With r2SCAN+SOC, we obtain for LaZnAl2Si (I4mm, No. 107) a formation energy of -0.48 eV per atom.
With PBEsol+DMFT, we obtain for Pd2Ni2GeSi (P4mm) a largest paramagnetic-state d-shell local moment at long times of 0.012 μB, a largest instantaneous d-electron local moment of 0.962 μB and a ratio of the quasiparticle effective mass to the band mass of 1.113.
Calculations on MnAu2 (Immm, No. 71) (in the MnPt2 lattice) with AM05 yield an electronic density of states near the Fermi level (within about 0.2 eV) of 0.482 states/eV per atom, a ⟨v_F⟩ of 5.778 10⁵ m/s, a spin polarization around the Fermi energy of -40.38 % and a maximum site-projected spin moment of 3.619 μB. In experiments on unstrained MnAu2 (tetragonal, I4/mmm), the ordered moment is 3.04 μB (for Mn, 290 K).
Calculations on ordered Ag2S0.5Se0.5 (P4mm, No. 99) with BLYP (remark: doubtful: it relaxed to a cell whose proportions differ from the given one's by over 8%) yield an atomic volume of 32.1 Å^3/atom.
With GGA-PBEsol, we obtain for CaMgPt2Al (I-4m2, No. 119) a ρ_0λ within the basal plane of 14.04 10⁻¹⁶ Ω m², a bulk resistivity × MFP, c direction of 11.27 10⁻¹⁶ Ω m², a Poisson's ratio ν_H in the Hill approximation of 0.371, a polycrystalline longitudinal elastic wave velocity v_l of 4.007 km s⁻¹, a shear sound speed (polycrystalline) of 1.817 km s⁻¹ and a Debye temperature from elastic wave velocities of 227.8 K.
With GGA-PBEsol, we obtain for wurtzite CdS (P63mc) (remark: doubtful) an average electronic part of the relative permittivity of 6.259 and a directionally averaged long-wavelength refractive index of 2.502. In experiments on CdS (P63mc), the electronic permittivity is 5.3 and the refractive index is 2.506 (wurtzite, at 589 nm, 293 K).
Calculations on NbMo3 (P4_2/mmc, No. 131) with LDA yield an electronic density of states near the Fermi level (within about 0.2 eV) of 0.754 states/eV per atom.
Calculations on Sc4Ti4Si3Ge (I4mm, No. 107) with GGA-PBEsol yield a bulk elastic modulus of 107 GPa.
Calculations on MoCuFeAl (P4mm) with SevenNet-0 (machine-learned potential) (remark: doubtful: it relaxed to a cell whose proportions differ from the given one's by over 8%) yield a min. optical phonon freq. at Γ (imag. as negative) of 126.0 cm^-1.
Calculations on CrSnO4 (P213) (on the lattice of WSnO4) with r²SCAN yield a mean NN distance of 1.729 angstrom and an avg. NN distance at the Cr site (4 neighbors) of 1.647 angstrom.
With GGA-PBEsol, we obtain for HfW2TiSi4 (Pm, No. 6) a bulk elastic modulus of 190 GPa.
Calculations on MgS (P6_3mc, No. 186) (initialized in the P63mc phase) with GGA-PBEsol yield a Hill shear modulus of 18.11 GPa, a Hill Young's modulus E_H of 49.25 GPa, a ΔE relative to P42/mnm of -22.64 meV atom⁻¹, a Poisson's ratio ν_H in the Hill approximation of 0.359 and a polycrystalline longitudinal elastic wave velocity v_l of 6.306 km s⁻¹.
With GGA-PBEsol, we obtain for Hf4RhCd (P4/mmm, No. 123) a formation energy of -0.36 eV per atom.
With LDA, we obtain for ordered ScSe0.75S0.25 (Pm-3m, No. 221) a formation energy of -1.87 eV per atom.
With PBE0, we obtain for SiO2 (C2, No. 5) (uniaxially strained by -1.5% along [100]) a calculated minimum vertical band gap of 8.355 eV. Experimentally, unstrained SiO2 (P42/mnm) has an optical gap of 8.75 eV (single crystal, 290 K, optical absorption threshold).
Calculations on chalcopyrite AgInSe2 (I-42d) (+1% biaxial strain in the (110) plane) with GGA-PBEsol yield a strain energy per atom of 1.288 meV atom⁻¹ and an average in-plane stress (tensile positive) of 0.755 GPa.
Calculations on AcAgOSe (P4/nmm) (+1.5% biaxial strain in the (110) plane) with r²SCAN yield a min. optical phonon freq. at Γ (imag. as negative) of 36.19 cm^-1, an average electronic part of the relative permittivity of 6.314 and a directionally averaged long-wavelength refractive index of 2.513.
With LDA, we obtain for InAl2P3 (I-4m2, No. 119) (-1% biaxial strain parallel to (001)) a calculated energy band gap of 1.36 eV.
With HSE, we obtain for Sc3Pd2Ni (P4/mmm) (-3% uniaxial strain along [110], other dimensions held) a min. optical phonon freq. at Γ (imag. as negative) of 76.63 cm^-1.
Calculations on LaYAuPd (F-43m) (on the lattice of LaYIrPd) with r²SCAN yield an electronic density of states near the Fermi level (within about 0.2 eV) of 0.722 states/eV per atom, a ⟨v_F⟩ of 4.880 10⁵ m/s, an intraband plasma frequency ω_p (isotropic average) of 5.368 eV and an orientationally averaged ρλ figure of merit of 10.07 10⁻¹⁶ Ω m².
With TASK, we obtain for Ga2AlBN4 (P-42m, No. 111) an electron effective mass m* of 0.30 mₑ.
Calculations on VAl (P2_1/m, No. 11) with MS-B86bl yield a calculated energy band gap of 0.00 eV.
With GGA-PBEsol, we obtain for Zr2NiAu (P4mm) a formation energy of -0.41 eV per atom.
With r2SCAN+D3(BJ), we obtain for HfNb3N4 (I4/mmm) an electronic density of states near the Fermi level (within about 0.2 eV) of 0.455 states/eV per atom.
Calculations on Ga4Al2BAs7 (R3m, No. 160) (in the Ga4Al2BP7 lattice) with GGA-PBEsol yield a calculated minimum vertical band gap of 0.238 eV.
With GGA-PBEsol, we obtain for ordered Fr2Se0.5S2.5 (Cm, No. 8) a hole effective mass m_h* harmonically averaged over directions of 2.873 mₑ, a Hill shear modulus of 6.71 GPa, a Hill Young's modulus E_H of 17.13 GPa, a highest zone-center phonon frequency of the computed cell of 453.8 cm^-1, a mixing enthalpy with respect to Cmc21 Fr2Se3 and Cmc21 Fr2S3 of 0.340 meV atom⁻¹ and a Poisson's ratio ν_H in the Hill approximation of 0.276.
With AM05, we obtain for YCo4Ga (F-43m, No. 216) (-3% axial strain along [001] at fixed cross-section) an electronic density of states near the Fermi level (within about 0.2 eV) of 1.422 states/eV per atom, a spin polarization around the Fermi energy of -61.06 % and a maximum site-projected spin moment of 1.167 μB. Measurements on unstrained YCo4Ga (alloy, P6/mmm) find an ordered moment of 0.9 μB (for Co, 293 K, neutron powder diffraction).
With TM, we obtain for A15 Ta3Au (-1% biaxial strain parallel to (001)) an electronic density of states near the Fermi level (within about 0.2 eV) of 1.457 states/eV per atom, a strain energy per atom of 5.267 meV atom⁻¹ and an average in-plane stress (tensile positive) of -4.904 GPa.
With GGA-PBEsol, we obtain for Al4NP2As (P-4m2, No. 115) a Debye temperature from elastic wave velocities of 513.4 K.
With GGA-PBEsol, we obtain for MgLa3N (Pm-3m, No. 221) a min. optical phonon freq. at Γ (imag. as negative) of 74.33 cm^-1.
With HSE, we obtain for Ni2Al (Cmc2_1, No. 36) an electronic density of states near the Fermi level (within about 0.2 eV) of 0.387 states/eV per atom.
Calculations on CdAs2 (I4_122, No. 98) with HSE yield a calculated energy band gap of 0.95 eV. As measured, it has a band gap of 1.0 eV (approximate value, crystalline).